Computed values

CuBiSe$_2$ in Pmmn, no. 59 was studied in PBE+D3 (remark: doubtful: it includes the strain energy of another functional's geometry), where its formation energy equals -0.18 eV per atom. As measured, CuBiSe2 (phase not stated) has a formation enthalpy of -105.9 kJ/mol, or -0.2744 eV/atom (298 K, EMF).
karrooite (magnesium dititanate) was studied in SevenNet-l3i5 (machine-learned potential), where its formation energy equals -3.00 eV per atom. Measurements on MgTi2O5 (Cmcm) find a formation enthalpy of -2509 kJ/mol (298 K, NIST-JANAF thermochemical tables).
Within DFT-PBEsol, monoclinic indium orthovanadate in C2/m, no. 12 is found to have a formation energy of -2.10 eV per atom.
CoCuSi2 in Pmn21 was studied in rSCAN (remark: doubtful: it includes the strain energy of another functional's geometry), where its formation energy equals -0.12 eV per atom.
Ba2ZrTiSe6 in P-3m1 was studied in DFT-PBE (remark: doubtful: it includes the strain energy of another functional's geometry), where its formation energy equals -1.54 eV per atom.
Within DFT-PBE, ScZrPt$_4$ in F$\bar{4}$3m, no. 216 (remark: doubtful: it includes the strain energy of another functional's geometry) is found to have a formation energy of -0.85 eV per atom.
Within DFT (LDA), TiIr2NbO8 in Imm2 is found to have a formation energy of -2.28 eV per atom.
Within PBE+rVV10L, In$_3$GaTe$_2$Se$_2$ in P3m1, no. 156 (remark: doubtful: it includes the strain energy of another functional's geometry) is found to have a formation energy of -0.38 eV per atom.
Mg$_2$SnCdO$_4$ in P4/mmm, no. 123 was studied in DFT-PBEsol, where its formation energy equals -1.65 eV per atom.
MgAgZnSn in F$\bar{4}$3m, no. 216 was studied in DFT-PBEsol, where its formation energy equals 0.00 eV per atom.
A two-dimensional (2D) nanosheet of ScTeCl was studied in DFT (r2SCAN), where its formation energy equals -1.60 eV per atom.
Sc$_2$PbSnO$_6$ in P4/mmm, no. 123 was studied in vdW-DF-C09, where its formation energy equals -1.39 eV per atom.
Within DFT (LDA), Ga$_3$BP$_4$ in R3m, no. 160 is found to have a formation energy of -0.25 eV per atom.
Within rSCAN, CaHgAs in P6$_3$/mmc, no. 194 (remark: doubtful: it includes the strain energy of another functional's geometry) is found to have a formation energy of -0.59 eV per atom.
NiPdIn$_2$ in C2/m, no. 12 was studied in DFT (LDA) (remark: doubtful: it includes the strain energy of another functional's geometry), where its formation energy equals -0.36 eV per atom.
Within DFT (r2SCAN), HfSnTi2O8 in P2 (remark: doubtful: it includes the strain energy of another functional's geometry) is found to have a formation energy of -3.09 eV per atom.